First-principles data

With PBE, we obtain for a hexagonal ordered Sn0.5Ge0.5(0001) slab in No. 187 (H-terminated 21.1 Å slab) a density of states within about 0.2 eV of the Fermi energy of 0.020 states/eV per atom.
Calculations on tetragonal TiTaNbC3 in No. 107 with PBE (remark: doubtful: it includes the strain energy of another functional's geometry) yield a formation enthalpy of -0.78 eV per atom.
With PBEsol, we obtain for monoclinic MgZnGe2O6 in No. 8 an atomic volume of 11.1 Å³/atom.
Calculations on a monoclinic ordered Sb2S1.5Te1.5(010) slab in No. 12 (6.1-Å-thick slab) with PW91 yield an electron affinity of 4.39 eV.
With PBEsol+D3(BJ), we obtain for Sb at the Se position in trigonal ordered SnS1.5Se0.5 in No. 156 (1 out of 4) (remark: doubtful: it includes the strain energy of another functional's geometry) a ΔE_sub of 1.55 eV.
With PBE+U, we obtain for an orthorhombic ordered ZnSe0.5S0.5(100) slab in No. 31 (7.8-Å-thick slab) (remark: doubtful: it includes the strain energy of another functional's geometry) a surface energy of 0.31 J/m^2.
With MEAM (force field), we obtain for an orthorhombic Fe2Co(100) slab in No. 69 (4.3-Å-thick slab) a surface energy of 2.39 J/m^2.
Calculations on a cubic Sr2InPO6(110) slab in No. 225 (10.9-Å-thick slab) with HSE06@PBE yield an electron affinity of 4.69 eV.
Calculations on monoclinic Cd4Hg2SSe5 in No. 8 with r²SCAN yield a unit-cell parameter a of 15.96 Å, a b-axis length of 4.324 Å and a lattice constant c of 10.28 Å.
With LDA, we obtain for the (100) surface of tetragonal Fe2As in P4/nmm (9.2 Å film) (remark: doubtful: it includes the strain energy of another functional's geometry) a surface energy of 2.05 J/m^2.
With LDA, we obtain for a neutral Sn vacancy defect in cubic barium stannate in No. 221 (simulation box of 35 atoms) a net spin magnetisation per cell of 4 Bohr magnetons and a maximum atom-resolved spin moment of 0.389 Bohr magnetons.
Calculations on a cubic CoCu2(110) slab in No. 225 (9.8-Å-thick slab) with PBEsol (remark: doubtful: it includes the strain energy of another functional's geometry) yield a surface energy of 1.74 J/m^2.
Calculations on tetragonal PrAg2Si2 in No. 139 with PBE yield a calculated energy gap of 0.00 eV.
Calculations on tetragonal ordered Ge2.5Si0.5N4 in No. 82 with PBEsol yield an elastic stiffness c13 of 163.6 GPa, an elastic stiffness c33 of 288.3 GPa, an elastic stiffness c44 of 157.1 GPa, a νH of 0.277 and a Vickers hardness (empirical model) of 16.10 GPa.
With HSE06@PBE, we obtain for the (100) surface of β-GaAlO3 in C2/m (6.0 Å film) a calculated energy gap of 4.80 eV. As measured, GaAlO3 (alloy, R-3c) has a band gap of 6.45 eV (film, XPS energy-loss onset).
Calculations on a tetragonal Ga4AlPAs4(100) slab in No. 119 (6.0-Å-thick slab) with PBEsol yield a surface energy of 0.80 J/m^2.
With PBEsol, we obtain for CoCu in P-6m2 an atomic volume of 10.9 Å³/atom.
With r2SCAN+D3(BJ), we obtain for Se at the F position (next to 3 F, 1 Lu, 3 O and 3 Y) in rhombohedral LuYO2F2 in No. 160 (1 out of 8) a calculated maximum gap around the Fermi energy of 4.760 eV and a calculated E_LUMO − E_HOMO of 0.000 eV.
Calculations on a sheet of delta-GaSe in P63mc (3 layers) with r2SCAN+D3(BJ) yield a mean nearest-neighbour (NN) spacing of 2.444 Å, a thickness d from the bottommost to the topmost atom of 20.88 Å and an average interlayer distance d of 8.066 Å.
With PW91, we obtain for the (110) surface of rock-salt HfN in Fm-3m (9.6 Å film) a calculated energy gap of 0.00 eV. When bulk HfN (Fm-3m) is measured, the band gap is 0 eV (a metal, no gap).
With LDA, we obtain for a corundum vanadium sesquioxide(0001) slab in No. 167 (7.1-Å-thick slab) a calculated energy gap of 0.00 eV. Measurements on bulk V2O3 (phase not stated) find a band gap of 0.6 eV (approximate, insulating phase below about 150 K).
Calculations on monoclinic ordered CaAs0.5P2.5 in No. 8 with TPSS (remark: doubtful: it includes the strain energy of another functional's geometry) yield a formation enthalpy of -0.68 eV per atom.
With PW91, we obtain for monoclinic Tl3AsSeS2 in No. 8 (remark: doubtful: it includes the strain energy of another functional's geometry) a formation energy referenced to the R3m phases of Tl3AsSe3 and Tl3AsS3 of 3.007 meV/atom.
Calculations on the (11-20) surface of InAlN2 in P3m1 (5.0 Å film) with PBEsol yield an electron affinity of 4.46 eV.
With PBE, we obtain for a neutral Ta vacancy defect in trigonal TiTaAlC in No. 164 (32-atom simulation cell, with respect to the elemental phases) (remark: doubtful: it includes the strain energy of another functional's geometry) a defect formation enthalpy ΔHf of 3.80 eV.
With r²SCAN, we obtain for Pd at the Rh position in 3R-CuRhO2 (dopant: Pd, 25%) (remark: doubtful) a net spin magnetisation per cell of 1 Bohr magnetons and a maximum atom-resolved spin moment of 0.662 Bohr magnetons.
With PBE, we obtain for orthorhombic Ti3Co2Si3 in No. 63 a unit-cell parameter a of 3.691 Å, a b-axis length of 9.682 Å, a lattice constant c of 12.24 Å, a mass per unit volume of 5.252 g/cm³, a mean nearest-neighbour (NN) spacing of 2.369 Å and a mean interatomic distance between titanium and its 15 nearest neighbouring atoms of 2.902 Å.
With HSE06@PBE, we obtain for MgHg2S3 in P3m1 a calculated energy gap of 1.15 eV.
With PBE, we obtain for a C49 titanium disilicide(001) slab in No. 63 (12.5-Å-thick slab) a surface energy of 1.54 J/m^2.
With PBEsol, we obtain for the (001) surface of γ-TiCu in P4/nmm (5.8 Å film) a surface energy of 2.89 J/m^2.
Calculations on orthorhombic Ta2NbCN2 in No. 38 with LDA yield a density of states within about 0.4 eV of the Fermi energy of 0.235 states/eV per atom.
With LDA, we obtain for Bi at the Sn position in orthorhombic ordered Sn0.5Ge0.5Te in No. 31 (dopant: Bi, 12.5%) a density of states within about 0.4 eV of the Fermi energy of 0.145 states/eV per atom.